Task: estimate the PET-OMAD-S (machine-learned potential) result for tetragonal cupric oxide (CuO) (P42/mmc, #131) (+1.5% uniaxial strain along [001]).
Answer: mean atomic volume 10.7 Å³/atom
Measurements on unstrained CuO (C2/c) find a volume of 9.85 Å³/atom (diffraction).

Q: What does MACE-MPA-0 (machine-learned potential) give for trigonal ZrAl2SrO6 (P-3m1, #164)?
A: The mean atomic volume is 12.4 Å³/atom.

Task: estimate the PBEsol result for TiMoCo6 (P-6m2) (-2.4% biaxial strain in the (0001) plane).
Answer: mean atomic volume 10.6 Å³/atom

Task: estimate the EAM (force field) result for CuAl2-type NiZr2.
Answer: mean atomic volume 17.8 Å³/atom
In experiments on it, the volume is 18.47 Å³/atom (diffraction).

Q: What does r2SCAN give for TaNbN (Cm) (+1.6% uniaxial strain along [100])?
A: The mean atomic volume is 13.5 Å³/atom.

Q: What does PET-OMat-S (machine-learned potential) give for trigonal Cu2Pt3Co (P3m1, #156)?
A: The mean atomic volume is 13.8 Å³/atom.

Q: What does MACE-MPA-0 (machine-learned potential) give for hexagonal ordered Mg0.75Zn0.25O (P-6m2, #187)?
A: The mean atomic volume is 11.4 Å³/atom.

Q: What does AM05 give for Sb (Pm-3m)?
A: The mean atomic volume is 28.7 Å³/atom.
In the lab, Sb (Pm-3m) shows a volume of 31.55 Å³/atom (diffraction).

Q: What does PBEsol give for Ca3AsI3 (Pm-3m)?
A: The mean atomic volume is 33.2 Å³/atom.

Task: estimate the MACE-MPA-0 (machine-learned potential) result for AuCuSn2 (P3m1).
Answer: mean atomic volume 21.6 Å³/atom

Task: estimate the BLYP result for trigonal AgLiB2Si2 (P-3m1, #164) (at 4.5 GPa).
Answer: mean atomic volume 13.8 Å³/atom

Task: estimate the LDA result for orthorhombic W2NbTaS8 (Cmmm, #65).
Answer: mean atomic volume 18.7 Å³/atom

Task: estimate the PBE result for AlNb2C MAX phase (P63/mmc, #194) (-0.75% biaxial strain in the (0001) plane).
Answer: mean atomic volume 14.5 Å³/atom

Task: estimate the Stillinger-Weber (force field) result for monoclinic Zn7HgSeTe7 (Pm, #6) (+1% uniaxial strain along [001]).
Answer: mean atomic volume 28.3 Å³/atom

Q: What does CHGNet 0.3.0 (machine-learned potential) give for rhombohedral FePt (R-3m, #166)?
A: The mean atomic volume is 13.8 Å³/atom.
In the lab, FePt (P4/mmm) shows a volume of 13.80 Å³/atom (diffraction).

Q: What does LDA give for tetragonal Mo4W2TaTi (P4/mmm, #123)?
A: The mean atomic volume is 15.3 Å³/atom.

Task: estimate the PBEsol result for ZrTi2NbSi8 (Pmm2).
Answer: mean atomic volume 14.7 Å³/atom

Task: estimate the CHGNet 0.3.0+D3(BJ) (machine-learned potential) result for trigonal WSSe (P-3m1, #164) (-1.5% uniaxial strain along [11-20]).
Answer: mean atomic volume 18.6 Å³/atom

Task: estimate the PET-MAD-S 1.6 (machine-learned potential) result for monoclinic Pd3PtGe2Si2 (Pm, #6).
Answer: mean atomic volume 15.6 Å³/atom

Q: What does AM05 give for tetragonal MoTaC2 (P4/mmm, #123)?
A: The mean atomic volume is 10.5 Å³/atom.

Q: What does MACE-MPA-0 (machine-learned potential) give for tetragonal Sn4NbSc (I422, #97) (+0.75% biaxial strain in the (110) plane)?
A: The mean atomic volume is 23.9 Å³/atom.

Task: estimate the r2SCAN+rVV10 result for tetragonal ordered Cd0.5Mg0.5O (P4/nmm, #129).
Answer: mean atomic volume 12.9 Å³/atom

Q: What does PBEsol give for MoGa7 (Fm-3m)?
A: The mean atomic volume is 16.0 Å³/atom.

Q: What does MACE-MPA-0 (machine-learned potential) give for trigonal ordered Ge1.5Si1.5N4 (P31c, #159)?
A: The mean atomic volume is 11.6 Å³/atom.

Q: What does PET-MAD-S 1.6 (machine-learned potential) give for rhombohedral Ga5PAs2Sb2 (R3m, #160)?
A: The mean atomic volume is 24.7 Å³/atom.

Task: estimate the AM05 result for trigonal Cu2NCl (P3m1, #156).
Answer: mean atomic volume 14.2 Å³/atom

Task: estimate the SevenNet-0 (machine-learned potential) result for hexagonal Zr5Ge3 (P63/mcm, #193).
Answer: mean atomic volume 20.2 Å³/atom

Task: estimate the MACE-MPA-0 (machine-learned potential) result for cubic Li4OS (P-43m, #215).
Answer: mean atomic volume 18.1 Å³/atom

Task: estimate the MACE-MPA-0+D3(BJ) (machine-learned potential) result for rhombohedral ordered HgS0.6Se0.4 (R3m, #160) (-1% biaxial strain in the (0001) plane).
Answer: mean atomic volume 27.2 Å³/atom

Task: estimate the WC result for SnGe (P63/mmc).
Answer: mean atomic volume 24.5 Å³/atom

Q: What does PET-OMAD-S (machine-learned potential) give for cubic Sn2Ir (Fm-3m, #225)?
A: The mean atomic volume is 21.2 Å³/atom.
In experiments on it, the volume is 21.22 Å³/atom (diffraction).

Q: What does r2SCAN give for trigonal GaCu2ScO4 (P-3m1, #164)?
A: The mean atomic volume is 11.8 Å³/atom.